Calculated properties

Compound & Symmetry & Case & Method & v$_{t}$ (polycrystal) [km s⁻¹] & Θ$_{D}$ (elastic) [K] & lab value \\
\hline
Be$_{4}$Se$_{3}$S & #215 & - & PET-OMAD-S (machine-learned potential) & 3.720 & 484.6 & - \\
rhombohedral GeTe & - & biaxially strained by -1% in the (0001) plane & DFT-PBEsol & 2.332 & 258.8 & unstrained GeTe (R3m): transverse speed of sound 1.74 km/s (polycrystal, 300 K, resonant ultrasound), Debye temperature 166 K (calorimetric, low-temperature limit) \\
Co$_{2}$IrAl$_{3}$ & #164 & - & PET-OMAD-S (machine-learned potential) & 3.353 & 485.1 & - \\
InAl2SbAs2 & I-4m2 & - & DFT-PBEsol & 2.611 & 289.8 & - \\
AlBN$_{2}$ & #156 & - & DFT-PBEsol & 6.571 & 1078 & - \\
KNa$_{3}$O$_{2}$ & #224 & - & WC & 2.633 & 345.8 & - \\
CdHgSe$_{2}$ & #115 & - & DFT-PBEsol & 1.451 & 159.3 & - \\
Ba$_{2}$Mg$_{4}$BiAs$_{3}$ & #8 & - & PET-OMAD-S (machine-learned potential) & 2.429 & 263.0 & - \\